{"compound": "Sc2H2ClBr3", "space_group": "P3m1", "method": "HSE06+D3", "calculated E_g [eV]": 3.78}
{"compound": "Sr2CdGeN", "space_group": "P21/m", "system": "-3% biaxial strain in the (001) plane, other dimensions held", "method": "DFT-LDA", "N(E) within ~0.2 eV of E_F [states/eV per atom]": 0.429}
{"compound": "cadmium(II) selenide", "space_group": "P42/mnm, tetragonal", "system": "under biaxial strain of +3% in the (100) plane", "method": "DFT (PBEsol)", "calculated direct gap E_g,dir [eV]": 0.528, "experimental value": "unstrained CdSe (P63mc): band gap = 1.7 eV (bulk)"}
{"compound": "PbSb2SrZn", "space_group": "Cmc21, orthorhombic", "method": "DFT (r2SCAN)", "reflectance (589 nm) [%]": 51.11, "refractive index at a wavelength of 589 nm": 4.342, "extinction coefficient at 589 nm": 2.643, "refractive index at a wavelength of 193 nm": 0.635, "extinction coefficient at 193 nm": 1.998}
{"compound": "Hf5N8Sc2Zr", "space_group": "I4/mmm, tetragonal", "system": "under biaxial strain of -3% in the (110) plane", "method": "DFT (PBEsol)", "average volume per atom [Å3/atom]": 10.8}
{"compound": "Co2Si2Zr", "space_group": "I4/mmm, tetragonal", "system": "under uniaxial strain of -3% in the [100] direction", "method": "PET-OMat-S (machine-learned potential)", "strain energy [meV/atom]": 8.181, "longitudinal stress in uniaxial tension (+) or compression (−) [GPa]": -6.156}
{"compound": "8H-zinc(II) sulfide", "space_group": "P63mc, hexagonal", "system": "under biaxial strain of +1.2% in the (11-20) plane", "method": "DFT (r2SCAN)", "m_e* [mₑ]": 0.19, "experimental value": "unstrained ZnS (phase not stated): electron mass = 0.28 m_e (at Γ)"}
{"compound": "AgCu2Sb", "space_group": "P4/mmm, tetragonal", "method": "hybrid DFT (HSE06)", "average volume per atom [Å3/atom]": 16.4}
{"compound": "AsMg6Pd8Sb", "space_group": "P2/m, monoclinic", "method": "PET-OMAD-S (machine-learned potential)", "E_f [eV per atom]": -0.65}
{"compound": "Hg3PbS2Se2", "space_group": "Cmm2, orthorhombic", "method": "hybrid DFT (HSE06)", "remark": "doubtful: it relaxed to a cell whose proportions differ from the given one's by over 8%", "calculated direct gap E_g,dir [eV]": 1.689}
{"compound": "Mo2Se8TaV", "space_group": "Pmm2, orthorhombic", "method": "rVV10", "average volume per atom [Å3/atom]": 21.6}
{"compound": "CuOsSc2", "space_group": "P4/mmm, tetragonal", "method": "hybrid DFT (HSE06)", "E_f [eV per atom]": -0.47}
{"compound": "Bi3Sb2ScTe9", "space_group": "P3m1, trigonal", "method": "HSE06+D3", "unit-cell edge length a [Å]": 4.296, "c lattice constant [Å]": 30.98, "theoretical density [g/cm^3]": 6.919, "mean nearest-neighbour (NN) spacing [Å]": 3.016, "shortest Te–neighbor distance in the first coordination shell [Å]": 2.869, "first-shell Te bond distance (max.) [Å]": 3.284}
{"compound": "Cd2SbZr", "space_group": "I-4m2, tetragonal", "method": "PET-OMAD-S (machine-learned potential)", "lowest zone-center optical phonon frequency (negative if imaginary) [cm⁻¹]": 79.15}
{"compound": "BaGa3H3Ra2Si3", "space_group": "R3, rhombohedral", "method": "DFT (PBEsol)", "Debye temperature from elastic constants [K]": 309.0}
{"compound": "C2FeSc", "space_group": "Amm2, orthorhombic", "method": "DFT (r2SCAN)", "remark": "doubtful", "average volume per atom [Å3/atom]": 10.6}
{"compound": "3R-silver aluminium oxide", "system": "under uniaxial strain of +0.75% in the [11-20] direction", "method": "DFT (PBEsol)", "m_e* [mₑ]": 0.50}
{"compound": "Ge4PdZr", "space_group": "P2/m, monoclinic", "method": "PET-OMat-S (machine-learned potential)", "remark": "without LO-TO splitting", "ω_max(Γ) [cm⁻¹]": 219}
{"compound": "Mn2RuSn", "space_group": "F-43m, cubic", "system": "moments alternating up-down-up-down", "method": "DFT (PBEsol)", "remark": "doubtful", "N(E) within ~0.4 eV of E_F [states/eV per atom]": 1.090, "E − E(FM start) [meV per Mn atom]": -125.8}
{"compound": "AgRh7", "space_group": "Fm-3m, cubic", "system": "under biaxial strain of -1.2% in the (001) plane", "method": "r²SCAN+rVV10", "calculated E_g [eV]": 0.00}
{"compound": "D019 Fe3Ga", "space_group": "P63/mmc", "system": "-3% biaxial strain in the (0001) plane, other dimensions held", "method": "DFT (PBEsol)", "net magnetization [Bohr magnetons per atom]": 1.44}
{"compound": "GeIrSr2", "space_group": "R3m, rhombohedral", "method": "DFT (r2SCAN)", "unit-cell edge length a [Å]": 4.293, "c lattice constant [Å]": 24.91, "theoretical density [g/cm^3]": 5.515, "mean nearest-neighbour (NN) spacing [Å]": 2.850}
{"compound": "N2Ni3", "space_group": "R-3c, rhombohedral", "method": "DFT (PBEsol)", "remark": "doubtful: the cell is unstable against strain in DFT", "elastic constant C11 [GPa]": 242.7, "elastic constant C12 [GPa]": 341.1, "elastic constant C13 [GPa]": 196.1, "elastic constant C33 [GPa]": 222.3, "elastic constant C44 [GPa]": -6.08}
{"compound": "gallium orthovanadate", "space_group": "Cmmm, orthorhombic", "system": "in the unit cell of GaTaO4", "method": "hybrid DFT (HSE06)", "incompressibility [GPa]": 107}
{"compound": "Cu3Au-type Ir3V", "system": "under 2 GPa pressure", "method": "HISS+SOC", "average volume per atom [Å3/atom]": 13.4, "experimental value": "Ir3V (Pm-3m) at ambient pressure: volume = 13.85 Å³/atom (diffraction)"}
{"compound": "Bi2GaSbTe6", "space_group": "P1, triclinic", "method": "r²SCAN+rVV10", "theoretical density [g/cm^3]": 6.801, "mean nearest-neighbour (NN) spacing [Å]": 2.849, "unit-cell edge length a [Å]": 8.487, "lattice parameter b [Å]": 8.575, "c lattice constant [Å]": 11.36}
{"compound": "Ga3Al4As4Sb3", "space_group": "R3m", "method": "SG4", "m_e* [mₑ]": 0.08}
{"compound": "C26H18Se2", "space_group": "P-1", "system": "at 1 GPa", "method": "DD-PBE0", "calculated direct gap E_g,dir [eV]": 3.406}
{"compound": "Mg3Pb2S4Se2Zn", "space_group": "P1, triclinic", "system": "in the unit cell of Mg3ZnCd2S4Se2", "method": "DFT (PBEsol)", "m_h* (harmonic average over directions) [mₑ]": 0.899}
{"compound": "Ge2I6Sr", "space_group": "C2/m, monoclinic", "system": "under biaxial strain of -2% in the (001) plane", "method": "r²SCAN+rVV10", "calculated E_g [eV]": 2.49}
{"compound": "CoFeNiPt", "space_group": "P2/m, monoclinic", "system": "under biaxial strain of +2% in the (100) plane", "method": "DFT (PBEsol)", "N(E) within ~0.2 eV of E_F [states/eV per atom]": 0.875, "mean magnitude of the group velocity on the Fermi surface [10⁵ m/s]": 3.261, "spin polarization near the Fermi level [%]": -55.10, "largest atomic spin magnetic moment [μB]": 2.889, "average in-plane stress (σ_xx + σ_yy)/2 (tensile > 0) [GPa]": 8.284}
{"compound": "AuGa12PtSr2", "space_group": "I4/mmm, tetragonal", "method": "PET-OMAD-S (machine-learned potential)", "lowest zone-center optical phonon frequency (negative if imaginary) [cm⁻¹]": 49.35}